| Formula | Space group | System | Functional | Result | experimental value |
|---|---|---|---|---|---|
| monoclinic RuFeS4 (ruthenium iron sulfide) | P2/m, No. 10 | +1.5% biaxial strain in the (010) plane, other dimensions held | DFT (PBEsol) | calculated band gap 0.7 eV | - |
| monoclinic ordered Ge0.125Si0.875 | C2/m, No. 12 | +0.75% biaxial strain in the (010) plane | DFT (r2SCAN) | volume 21 Å³ per atom | - |
| Na2ZnSe2 | Ibam | on the lattice of Na2ZnS2 | HSE06@PBE | calculated smallest direct gap 3.045 eV | unstrained Na2ZnSe2 (Ibam): band gap 2.9 eV (powder, diffuse reflectance) |
| hexagonal ordered K0.5Li0.5Se | P63/mmc, No. 194 | - | MACE-MPA-0+D3(BJ) (machine-learned potential) | volume 25 Å³ per atom | - |